When Sc$_{3}$YAlN$_{5}$ [R3m] is calculated with DFT-r2SCAN, the formation energy is -1.89 eV per atom. When Sc$_{2}$In$_{2}$GaN$_{5}$ [R3m] (+1.5% biaxial strain parallel to (0001)) is calculated with PET-OMat-S+D3(BJ) (machine-learned potential), the volume is 11.7 Å³ per atom. We ran PET-OMat-S (machine-learned potential) on ZrSiO$_{4}$ [Imm2] (+2.4% [100]/[001] shear strain) and found that its energy relative to the unstrained cell is 0.694 meV/atom and its shear stress is 0.399 GPa. We ran DFT-PBEsol on MgCd$_{3}$S$_{2}$Se$_{2}$ [Cm] (-3% biaxial strain parallel to (001)) and found that its hole mass (harmonic mean over directions) is 0.261 m_e, its energy relative to the unstrained cell is 9.473 meV/atom and its mean in-plane stress, positive in tension is -1.862 GPa. We ran PW91 on TlAlH$_{4}$ [I4/mcm] ((001) biaxial strain, ε$_{∥}$ = +4.5%, ε$_{⊥}$ = 0) and found that its energy relative to the unstrained cell is 8.831 meV/atom and its mean in-plane stress, positive in tension is 2.860 GPa. We ran DFT-PBEsol on Si$_{2}$GeO$_{6}$ [C2] (+1.2% biaxial strain parallel to (001)) and found that its lattice constant a is 8.760 Å, its lattice constant b is 4.981 Å, its lattice constant c is 5.497 Å, its density is 3.113 g/cm³, its mean distance to the nearest neighbour is 1.650 Å and its shortest distance from Ge to its first shell of neighbours is 1.758 Å. When Cs$_{4}$V$_{2}$S$_{5}$ [Cm] (-1.6% biaxial strain parallel to (010)) is calculated with DFT-PBEsol, the longest distance from V to its first shell of neighbours is 2.172 Å and the strain normal to the (010) plane is 1.020 %. We ran SevenNet-l3i5 (machine-learned potential) on LaScAl$_{2}$O$_{6}$ [Fm$\bar{3}$m] and found that its formation energy is -3.06 eV per atom. When MnFePt$_{6}$ [P4/mmm] ((100) biaxial strain, ε$_{∥}$ = +1.6%, ε$_{⊥}$ = 0) is calculated with SCAN, the density of states within about 0.2 eV of the Fermi level is 0.601 states/eV per atom, the spin polarisation near the Fermi level is 8.08 % and the largest spin moment on one atom is 4.101 μB. We ran DFT-r2SCAN on ordered W$_{0.25}$Mo$_{0.75}$Te$_{2}$ [Imm2] (6 GPa) and found that its hole mass (harmonic mean over directions) is 1.235 m_e. We ran DFT-PBEsol on monoclinic Ba$_{2}$BiTaO$_{6}$ (-1.5% biaxial strain parallel to (100)) and found that its lattice constant a is 10.42 Å, its lattice constant b is 5.935 Å, its lattice constant c is 6.012 Å, its density is 8.222 g/cm³, its mean distance to the nearest neighbour is 2.154 Å and its shortest distance from Bi to its first shell of neighbours is 2.296 Å. We ran DFT-PBE on ZnMn$_{2}$O$_{4}$ [Imma] (+1% biaxial strain parallel to (001)) and found that its largest spin moment on one atom is 4.081 μB. We ran PET-OMat-S (machine-learned potential) on CoMoSi$_{4}$ [Cmmm] and found that its volume is 13.1 Å³ per atom. When Hf2Nb2CrN5 [R3m] (-4.5% biaxial strain in the (0001) plane, other dimensions held) is calculated with DFT-PBEsol (remark: doubtful), the spin polarisation near the Fermi level is -7.30 %. We ran DFT (LDA) on rhombohedral graphite (C) [R$\bar{3}$m] (initial structure: R$\bar{3}$m, variant 1) and found that its elastic constant C44 is 6.17 GPa and its Poisson's ratio (Hill average) is 0.212. Experiment gives C (diamond, Fd-3m) a Poisson's ratio of 0.07 (CVD). We ran PET-OMat-S (machine-learned potential) on Ti$_{5}$CN$_{4}$ [R$\bar{3}$m] (-2% biaxial strain parallel to (11$\bar{2}$0)) and found that its volume is 9.5 Å³ per atom. When Li$_{5}$FBr$_{4}$ [I4/mmm] is calculated with SevenNet-0 (machine-learned potential) (remark: without LO-TO splitting), the highest zone-center phonon frequency is 329 cm⁻¹. When Co$_{2}$P [Fm$\bar{3}$m] (+0.75% biaxial strain parallel to (001)) is calculated with PET-OMat-S (machine-learned potential), the volume is 11.5 Å³ per atom. Experimentally, unstrained Co2P (Pnma) has a volume of 10.92 Å³/atom (diffraction). When LaYO$_{3}$ [P3m1] (cell parameters taken from LaScO$_{3}$) is calculated with rSCAN, the computed band gap is 4.63 eV. We ran DFT-HSE06 on cubic GeTe (remark: doubtful: the step to a band edge, which was taken from another method's bands, may not hold here) and found that its computed band gap is 0.51 eV. Experiment gives GeTe (R3m) an optical gap of 0.8 eV (crystalline, approximate absorption edge, probably Burstein-shifted above the true gap). When NiPS$_{4}$ [C2/m] is calculated with DFT (LDA), the net magnetic moment is 0.00 μB per atom. When CuCdGaO$_{3}$ [P3m1] (12 GPa) is calculated with DFT-PBEsol, the volume is 10.3 Å³ per atom. When Sr$_{2}$ZrTiO$_{6}$ [P4/mmm] is calculated with DFT (LDA), the mean electron effective mass is 0.54 electron masses. When LaPd2As2 [I4/mmm] is calculated with PET-OMAD-S (machine-learned potential), the lowest optical phonon at the zone centre (negative if imaginary) is 31.24 cm⁻¹. When HfZr4O10 [I4/m] (+1% biaxial strain in the (100) plane) is calculated with SevenNet-l3i5 (machine-learned potential) (remark: without LO-TO splitting), the highest zone-center phonon frequency is 615 cm⁻¹. When LiAlTi2O6 [Pmm2] (at 9 GPa) is calculated with DFT (LDA) (remark: doubtful), the hole mass (harmonic mean over directions) is 1.409 m_e. We ran PBE+U on MgCdV$_{3}$O$_{8}$ [P6$_{3}$mc] and found that its volume is 11.8 Å³ per atom. When BaZrS$_{3}$ [P6$_{3}$/mmc] (cell parameters taken from BaZrSe$_{3}$) is calculated with DFT-PBEsol, the computed band gap is 0.25 eV. When unstrained BaZrS3 (Pnma) is measured, the band gap is 1.88 eV (powder, diffuse reflectance). We ran MACE-MPA-0 (machine-learned potential) on ordered Ta$_{0.5}$Nb$_{0.5}$W [P2/m] and found that its volume is 17.0 Å³ per atom. We ran rev-vdW-DF2 on CuSb$_{4}$AlTe$_{8}$ [C2/m] (under uniaxial strain of -2% in the [010] direction) and found that its lattice constant a is 27.10 Å, its lattice constant b is 4.154 Å, its lattice constant c is 7.343 Å, its density is 6.452 g/cm³, its mean distance to the nearest neighbour is 2.909 Å and its shortest distance from Sb to its first shell of neighbours is 2.925 Å. When K$_{2}$Si$_{4}$O$_{9}$ [P$\bar{1}$] (under uniaxial strain of -1.6% in the [100] direction) is calculated with MACE-MPA-0 (machine-learned potential), the energy relative to the unstrained cell is 0.770 meV/atom and the uniaxial stress, positive in tension is -0.944 GPa. When InGaAlAs3 [Imm2] is calculated with DFT-PBEsol, the volume is 24.5 Å³ per atom.